Within MACE-MPA-0 (machine-learned potential), chalcopyrite AgGaSe2 in I-42d is found to have an average volume per atom of 26 Å3/atom. In the lab, AgGaSe2 (I-42d) shows a volume of 24.42 Å³/atom (diffraction). Ti2ZrSnO8 in I-4 (+2.4% [001] uniaxial strain, lateral dimensions fixed) was studied in DFT (PBEsol), where its conduction-band effective mass equals 1.18 m0. hexagonal La2O3 in P-3m1 (-0.8% (0001) biaxial strain) was studied in TPSS, where its calculated band-gap energy equals 4.0 eV. When unstrained La2O3 (P-3m1) is measured, the band gap is 5.7 eV. Within DFT (PBEsol), Fe2CoPtNi4 in Pmmm (shear strain of +2.25% between the [100] and [010] directions) is found to have a magnetization M of 1.3 μB per atom.